crystal; symmetry; system; method; remark; result; experimental value
cubic AlGe2TaO6; Fm-3m; -; PBEsol; -; formation enthalpy -2.0 eV per atom; -
Pb2FeTaO6; P4/mmm; +5.4% shear strain between [110] and [001]; PBEsol; not the ground state; "average nearest-neighbour interatomic distance 2.105 Å; minimum first-shell distance around Fe 1.974 Å; longest center-to-vertex distance in the Fe coordination polyhedron 2.047 Å"; -
monoclinic Al2GaSc3N6; Cm; -; PBE; -; electron effective mass m* 1.12 m₀; -
zinc-blende HgS; -; -; CHGNet 0.3.0 (machine-learned potential); -; "VRH shear modulus G 13.90 GPa; Hill-averaged Young's modulus 38.67 GPa; second-order elastic constant C11 73.35 GPa; second-order elastic constant C12 52.23 GPa; second-order elastic constant C44 16.70 GPa; isotropic Poisson ratio (VRH) 0.391"; C11 = 81.3 GPa (β, 300 K), C12 = 62.2 GPa (β, 300 K), C44 = 26.4 GPa (cubic)
monoclinic GaInPAs; Cm; -; revPBE+D3(BJ); -; V/N 24 Å³/atom; -
rhombohedral Al3BiO6; R3; -; PBE; -; "second-order elastic constant C13 81.77 GPa; second-order elastic constant C33 291.8 GPa; second-order elastic constant C44 73.09 GPa; isotropic Poisson ratio (VRH) 0.285; aggregate compressional wave velocity VP 6.799 km/s; isotropic aggregate VS 3.731 km/s"; -
cubic Ag2LiP; Fm-3m; -; SevenNet-l3i5 (machine-learned potential); -; formation enthalpy -0.1 eV per atom; -
AuCuSn2; P-6m2; -2% uniaxial strain along [1-100]; PBE; -; density of electronic states g(E) within roughly 0.2 eV on either side of the Fermi level 0.344 states/eV per atom; -
orthorhombic Mn2Ca3O7; Cmcm; -1.2% uniaxial strain along [001]; PBE; -; calculated band-gap energy 0.4 eV; unstrained Mn2Ca3O7 (Cmc21): band gap = 1.29 eV (polycrystal, 295 K, diffuse reflectance)
tetragonal CdCu2SiSe4; I-4; +2.4% biaxial strain in the (001) plane, other dimensions held; PET-OMAD-S (machine-learned potential); -; "energy difference ΔE with respect to the unstrained lattice 10.63 meV/atom; avg. in-plane stress (+ = tension) 3.022 GPa"; -
RbPt2S3; R-3m; -; r2SCAN; -; formation enthalpy -0.8 eV per atom; -
GaIn3Te2Se2; -; nanosheet, +2% uniaxial strain in its plane, at right angles to a shortest lattice vector; PBEsol; -; resulting in-plane strain in the transverse direction -0.485 %; -
CoPdSi2; P21; on the lattice of CoNiSi2; PBE; -; "average nearest-neighbour interatomic distance 2.321 Å; mean distance between the palladium site and the 13 closest atoms 2.571 Å"; -
orthorhombic W2NbZrN4; Pmm2; -1.5% biaxial strain in the (001) plane, other dimensions held; PBE; -; calculated band-gap energy 0.0 eV; -
NiAuIn2; P2/m; +1.5% biaxial strain in the (100) plane, other dimensions held; PBE; -; "density of electronic states g(E) within roughly 0.4 eV on either side of the Fermi level 0.396 states/eV per atom; avg. in-plane stress (+ = tension) 2.612 GPa"; -
monoclinic Ti2BiNaO6; C2/m; -; PBE+U; -; calculated band-gap energy 3.1 eV; Bi0.5Na0.5TiO3 (rhombohedral perovskite, R3c): band gap = 3.3 eV
tetragonal ZrHfGe2O8; I-4; -1% biaxial strain in the (100) plane; PBE; -; V/N 11 Å³/atom; -
orthorhombic NiPdPtFe; Pmmm; -1.2% biaxial strain in the (010) plane; PBE; -; "longest center-to-vertex distance in the Pd coordination polyhedron 2.730 Å; lattice strain Δd/d0 of the (010) planes 1.345 %"; -
hexagonal FeBiLa2O6; P-6m2; -; TPSS; -; magnetic moment per atom 0.4 Bohr magnetons per atom; -
orthorhombic ordered Sn0.4Ge0.2Si0.4; Imm2; -; r2SCAN+rVV10; -; density of electronic states g(E) within roughly 0.2 eV on either side of the Fermi level 0.040 states/eV per atom; -
Mo2S3Se; -; sheet; PBEsol; -; electron affinity 4.0 eV; -
dolomite-type CdMgC2O6; -; +3.6% shear strain between [1-100] and [0001]; HSE06@PBE; -; calculated band-gap energy 5.3 eV; -
tetragonal ordered Ge0.75Si0.25; P-4m2; -; HSE06; -; calculated Eg (direct) 1.219 eV; -
cubic ScFe3C; Pm-3m; on the lattice of Fe3AlC; r2SCAN; doubtful; "second-order elastic constant C11 -18.08 GPa; second-order elastic constant C12 -69.07 GPa; second-order elastic constant C44 -41.08 GPa"; -
3C-SiC; F-43m; +3% uniaxial strain along [110], other dimensions held; PW91; -; electron effective mass m* 0.31 m₀; unstrained SiC (zincblende, F-43m): electron mass = 0.31 m_e
orthorhombic Nb2TiN3; Immm; +2% uniaxial strain along [001]; r2SCAN; -; V/N 10 Å³/atom; -
rhombohedral ScY2LaO6; R3; +2% uniaxial strain along [11-20]; HSE06; -; calculated Eg (direct) 5.883 eV; -
HfZr2SnO8; Amm2; +0.5% biaxial strain in the (010) plane; PBE; -; "cell parameter a 3.607 Å; lattice parameter b 7.240 Å; c-axis lattice parameter 10.74 Å; D_calc 7.199 g/cc; average nearest-neighbour interatomic distance 2.057 Å; minimum first-shell distance around Sn 2.047 Å"; -
orthorhombic CeTh2O6; Immm; -0.8% uniaxial strain along [001]; r2SCAN; -; V/N 14 Å³/atom; -
LiAu2; P-3m1; +2.4% biaxial strain in the (0001) plane; SevenNet-l3i5 (machine-learned potential); -; V/N 17 Å³/atom; -
cubic PbTiBa2O6; Fm-3m; -3.6% biaxial strain in the (001) plane, other dimensions held; PBE; -; calculated band-gap energy 2.2 eV; -
orthorhombic TiSi; Cmmm; -1% uniaxial strain along [100]; PBEsol; -; "density of electronic states g(E) within roughly 0.2 eV on either side of the Fermi level 0.544 states/eV per atom; energy difference ΔE with respect to the unstrained lattice 0.758 meV/atom; uniaxial tensile stress (negative in compression) -1.350 GPa"; -